Calculated properties

Crystal  Space group  System  measured  Method  Remark  Result
MgNi2In  P63/mmc  -  -  MS-PBEl  doubtful  DOS within ~0.2 eV of E_F 0.618 states/eV per atom
CdGeSe2  P4/mmm  -  -  vdW-DF2  -  DOS within ~0.2 eV of E_F 0.158 states/eV per atom; ⟨v_F⟩ 4.063 10⁵ m/s; Voigt–Reuss–Hill shear modulus 27.36 GPa; aggregate Young's modulus Y (VRH) 69.29 GPa; elastic stiffness c11 86.34 GPa; elastic stiffness c12 40.23 GPa
Au2HgTe2  Pmmn  -  -  SG4  doubtful  DOS within ~0.2 eV of E_F 0.386 states/eV per atom
RhCu  P4mm  on the lattice of PtCu  -  r2SCAN+SOC  -  DOS within ~0.2 eV of E_F 1.234 states/eV per atom
CuTiSn  P63mc  -  -  HISS  -  DOS within ~0.2 eV of E_F 0.341 states/eV per atom
YAgSi  P-62m  -  -  HSE  -  DOS within ~0.2 eV of E_F 0.095 states/eV per atom
Ge2NbTiZr2  P-4m2  -  -  GGA-PBEsol  -  DOS within ~0.2 eV of E_F 0.601 states/eV per atom; Voigt–Reuss–Hill shear modulus 68.86 GPa; aggregate Young's modulus Y (VRH) 178.9 GPa; elastic stiffness c11 194.3 GPa; elastic stiffness c12 156.8 GPa; elastic stiffness c13 82.84 GPa
cubic FeO3Sr  -  +4.5% uniaxial strain along [001], other dimensions held  unstrained FeO3Sr (cubic perovskite, Pm-3m): ordered moment 2.7 μB (for Fe, spiral order, near-stoichiometric oxygen)  HSE  -  DOS within ~0.2 eV of E_F 0.083 states/eV per atom; spin polarization around the Fermi energy 99.98 %; maximum atom-resolved spin moment 3.678 Bohr magnetons; energy relative to the unstrained structure 17.40 meV per atom; axial stress under uniaxial loading (tensile positive) 10.13 GPa
HfIn2Zr3  P-3m1  -  -  LDA  -  DOS within ~0.2 eV of E_F 1.034 states/eV per atom
GaLa3Zn2  Cmmm  -  -  BEEF-vdW  -  DOS within ~0.2 eV of E_F 1.171 states/eV per atom
SeSiZr3  Cmcm  +2.4% biaxial strain in the (001) plane  -  LDA  -  DOS within ~0.2 eV of E_F 0.760 states/eV per atom
Al2In2PSb3  R3m  -  -  vdW-DF-C09  -  DOS within ~0.2 eV of E_F 0.052 states/eV per atom
CuRu4Ta3  Pmmm  +4.5% uniaxial strain along [001]  -  LDA  -  DOS within ~0.2 eV of E_F 0.383 states/eV per atom
PdPtF6  R-3  +1% uniaxial strain along [0001], other dimensions held  -  HSE  doubtful: it relaxed to a cell whose proportions differ from the given one's by over 8%  DOS within ~0.2 eV of E_F 0.546 states/eV per atom; energy relative to the unstrained structure 0.261 meV per atom; axial stress under uniaxial loading (tensile positive) 0.630 GPa
Cd2Zn  Fm-3m  -  -  HSE  doubtful  DOS within ~0.2 eV of E_F 0.323 states/eV per atom; ⟨v_F⟩ 14.10 10⁵ m/s
CdZr2  P63/mmc  -  -  vdW-DF-cx  -  DOS within ~0.2 eV of E_F 1.516 states/eV per atom
C2CoLa  Amm2  -  -  r²SCAN  -  DOS within ~0.2 eV of E_F 0.325 states/eV per atom; ⟨v_F⟩ 1.978 10⁵ m/s
AlBiIn4P4  Imm2  -  -  LDA  -  DOS within ~0.2 eV of E_F 0.067 states/eV per atom
CN4Nb3Ta2  P3m1  on the lattice of Ta2W3CN4  -  HSE  -  DOS within ~0.2 eV of E_F 0.184 states/eV per atom
ScPt2Si2  I4/mmm  -  -  GGA-PBEsol  -  DOS within ~0.2 eV of E_F 0.557 states/eV per atom
AlPd2Zn  P4/mmm  -  -  LDA  -  DOS within ~0.2 eV of E_F 0.367 states/eV per atom; ⟨v_F⟩ 8.066 10⁵ m/s
PdAgO2  Pmna  -  -  r²SCAN  -  DOS within ~0.2 eV of E_F 0.498 states/eV per atom
Mo4Nb3Ta  Pmmm  -  -  GGA-PBEsol  doubtful  DOS within ~0.2 eV of E_F 0.603 states/eV per atom
1T-S2Ti  P-3m1  +3.6% shear strain between [1-100] and [11-20]  -  r2SCAN+rVV10  -  DOS within ~0.2 eV of E_F 0.077 states/eV per atom; energy relative to the unstrained structure 4.822 meV per atom; shear stress 2.212 GPa
Nb2ScSi  P4/mmm  -  -  LDA (VWN)  -  DOS within ~0.2 eV of E_F 0.841 states/eV per atom
VW  Pm-3m  -  -  HISS  -  DOS within ~0.2 eV of E_F 0.721 states/eV per atom; ⟨v_F⟩ 6.625 10⁵ m/s; relative total energy (Cmmm phase taken as zero) 1.24 meV per atom
hexagonal close-packed Ti  -  -0.8% uniaxial strain along [1-100]  unstrained Ti (P63/mmc): plasma energy 2.52 eV (Drude fit by eye to infrared optical constants)  r²SCAN  -  DOS within ~0.2 eV of E_F 0.935 states/eV per atom; ⟨v_F⟩ 3.095 10⁵ m/s; Drude plasma energy ħω_p averaged over directions 3.898 eV; directionally averaged resistivity–mean free path product 12.11 10⁻¹⁶ Ω m²; energy relative to the unstrained structure 0.548 meV per atom; axial stress under uniaxial loading (tensile positive) -1.175 GPa
Mg2Pd3Sc  P4/mmm  -  -  vdW-DF-cx  -  DOS within ~0.2 eV of E_F 0.463 states/eV per atom
BiIn4Sb3  I4mm  at 2 GPa  -  r2SCAN-L  -  DOS within ~0.2 eV of E_F 0.283 states/eV per atom
MoPt5  Cmmm  -  -  GGA-PBEsol  -  DOS within ~0.2 eV of E_F 1.089 states/eV per atom; Voigt–Reuss–Hill shear modulus 105.7 GPa; aggregate Young's modulus Y (VRH) 282.7 GPa; VRH Poisson's ratio 0.337; polycrystalline longitudinal elastic wave velocity v_l 4.666 km s⁻¹; transverse sound velocity v_t of the polycrystalline aggregate 2.313 km s⁻¹
C3Mo4V2  P31m  -  -  optB88-vdW  -  DOS within ~0.2 eV of E_F 0.516 states/eV per atom
BaCrNiAs2  I-4m2  +2.4% biaxial strain in the (100) plane  -  r²SCAN  doubtful  DOS within ~0.2 eV of E_F 0.362 states/eV per atom; spin polarization around the Fermi energy 95.19 %; maximum atom-resolved spin moment 2.937 Bohr magnetons; energy relative to the unstrained structure 10.08 meV per atom; half-trace of the in-plane stress tensor (compression negative) 3.066 GPa